Computed values

Within HSE06@PBE, orthorhombic Ca2Si (No. 62) ([100], [010] shear strain component = +3.6%) is found to have a theoretical bandgap of 0.67 eV. As measured, unstrained Ca2Si (Pnma) has a band gap of 0.9 eV (298 K). NiPt3Ge2Si2 (No. 6) ((100)-plane biaxial strain: +3%) was studied in DFT-PBEsol, where its cell parameter a equals 5.316 Å, its b equals 3.703 Å, its cell length c equals 6.218 Å, its density ρ equals 11.47 g/cm³, its average distance from each atom to its closest neighbor equals 2.416 Å and its minimum first-shell distance around Si equals 2.358 Å. SnSi2O6 (No. 21) was studied in DFT-PBEsol, where its average volume per atom equals 16.2 Å³/atom. NaSbF4 (No. 166) was studied in PET-MAD-S 1.6+D3(BJ) (machine-learned potential), where its frequency of the lowest Γ-point optical mode (negative values denote imaginary frequencies) equals -130.2 cm^-1. Within SCAN, an ultrathin sheet of SnCdCl6 is found to have an ionization potential of 8.38 eV. Within DFT (LDA), AuCu (Pm-3m) (remark: doubtful: it includes the strain energy of another functional's geometry) is found to have a formation energy from the elements of 0.01 eV atom⁻¹. Measurements on AuCu (P4/mmm) find a formation enthalpy of -17.99 kJ/mol, or -0.09323 eV/atom (320 K, liquid tin solution calorimetry). NbWO4 (No. 187) ((0001)-plane biaxial strain: -2%) was studied in PBE+D3(BJ), where its average volume per atom equals 11.5 Å³/atom. ZnNiMg (No. 74) was studied in DFT-r2SCAN, where its DOS within ~0.2 eV of EF equals 0.415 states/eV per atom. ordered CuAl0.5Ga0.5O2 (No. 164) was studied in BLYP, where its average volume per atom equals 11.2 Å³/atom. Within MACE-MPA-0 (machine-learned potential), VLiO2 (No. 160) (remark: doubtful: it relaxed to a cell whose proportions differ from the given one's by over 8%) is found to have an average volume per atom of 9.9 Å³/atom. ordered MgS0.6Se0.2Te0.2 (No. 44) was studied in DFT (LDA), where its formation energy from the elements equals -1.23 eV atom⁻¹. Within MACE-MPA-0 (machine-learned potential), NaCl-type HfC (at p = 5 GPa) (remark: without LO-TO splitting) is found to have a maximum zone-center phonon frequency (no LO-TO splitting) of 405 cm^-1. In3Sc (No. 221) (lattice parameters set to LaIn3 values) was studied in DFT-PBEsol, where its polycrystalline Poisson's ratio ν (Hill average) equals 0.330, its polycrystalline longitudinal sound velocity equals 2.545 km/s, its vt (polycrystal) equals 1.282 km/s and its Debye temperature (elastic) equals 144.4 K. MoNb2TiN4 (No. 156) ((11-20)-plane biaxial strain: -0.5%) was studied in DFT-r2SCAN, where its average volume per atom equals 10.3 Å³/atom. ordered In0.25Ga0.75Se (No. 8) ((100)-plane biaxial strain: -1.6%) was studied in HSE06@PBE, where its theoretical bandgap equals 1.82 eV. zinc-blende CdS (F-43m) was studied in Stillinger-Weber (force field), where its polycrystalline shear modulus in the Voigt-Reuss-Hill approximation equals 41.66 GPa, its Hill Young's modulus EH equals 101.8 GPa, its second-order elastic constant C11 equals 108.0 GPa, its second-order elastic constant C12 equals 37.56 GPa and its second-order elastic constant C44 equals 46.58 GPa. Experimentally, CdS (P63mc) has a shear modulus of 15 GPa and a Young's modulus of 42 GPa. Within DFT-PBEsol, SiO2 (P6322) is found to have an average volume per atom of 16.0 Å³/atom. In experiments on SiO2 (P3221), the volume is 13.03 Å³/atom (diffraction). defect chalcopyrite ZnGa2Se4 (I-4) (-1% biaxial strain in the (001) plane) was studied in DFT-PBE, where its theoretical bandgap equals 1.57 eV. In the lab, unstrained ZnGa2Se4 (defect chalcopyrite, I-4) shows a band gap of 2.2 eV (298 K, approximate). NiCu2Al (Cmmm) was studied in LAK, where its DOS within ~0.2 eV of EF equals 0.497 states/eV per atom and its average Fermi velocity equals 4.894 10⁵ m/s. B1 LiCl was studied in PBE+D3, where its average volume per atom equals 16.4 Å³/atom. In experiments on it, the volume is 17.00 Å³/atom (diffraction). AuMg3 (No. 194) (lattice parameters set to Mg3Ir values) was studied in DFT-r2SCAN, where its theoretical bandgap equals 0.00 eV. Within HSE06@PBE, Bi2Se3 (No. 62) ((010)-plane biaxial strain: -1.6%) is found to have a theoretical smallest direct gap of 1.270 eV. When unstrained Bi2Se3 (tetradymite, R-3m) is measured, the band gap is 0.27 eV (298 K). Within PET-OMat-S (machine-learned potential), Ni8CO (No. 123) (uniaxial [001] strain of +1%) is found to have a strain energy per atom of 0.512 meV per atom and a uniaxial stress (+ tensile, − compressive) of 1.467 GPa. Within DFT-PBE, AlB7N8 (No. 8) ((001)-plane biaxial strain: +2%) is found to have a longest Al–neighbour distance in the first coordination sphere of 1.830 Å and a perpendicular strain ε⊥ along the (001) normal of -0.580 %.